Simulation summary

Crystal  Symmetry  System  Theory  Remark  Result  experiment
W2Co5Ir5  Pmmm, No. 47  (1,1) superlattice  OFR2  -  net moment 0.15 μB per atom  -
Y4CdAuZn2  P2/m  2 + 2 superlattice  r²SCAN  -  mean distance from Au to its 8 nearest neighbours 3.093 Å; mean distance from Cd to its 8 nearest neighbours 3.205 Å  -
NbS2H  -  sheet, two monolayers stacked with a 180° twist, sulfur above niobium  r2SCAN+rVV10  -  ionization potential 6.52 eV  -
α-cristobalite GeO2  P4_12_12, No. 92  -  HSE06  -  volume 15.6 Å³ per atom  GeO2 (P42/mnm): volume = 9.23 Å³/atom (diffraction)
Mn2FeIr2CoAlGa  Pmm2, No. 25  (1,1) superlattice  HSE06  doubtful: the cells may differ in a second way, such as a distortion that only some of them made, so their differences needn't come from the stated change  energy of formation -0.50 eV per atom  -
VRu2Zn  Fm-3m, No. 225  -  AM05  -  density of states within about 0.4 eV of the Fermi level 0.828 states/eV per atom  -
Ca2MoSeO8  P2/c, No. 13  (2,2) superlattice  HSE06  -  energy of formation -2.15 eV per atom  -
WPd2Au  R-3m  -  OFR2  doubtful: it includes the strain energy of another functional's geometry  energy of formation -0.02 eV per atom  -
CdPbZr6  P4/mmm  1 + 1 superlattice  PET-MAD-S 1.6 (machine-learned potential)  -  energy of formation -0.16 eV per atom  -
TiCr2  Fd-3m  -  MS-B86bl  -  energy of formation 0.00 eV per atom  -
white tin (Sn)  -  -  OFR2  -  density of states within about 0.4 eV of the Fermi level 0.477 states/eV per atom  -
chalcopyrite ZnSnP2  I-42d  -  MACE-MPA-0 (machine-learned potential)  -  volume 23.4 Å³ per atom  -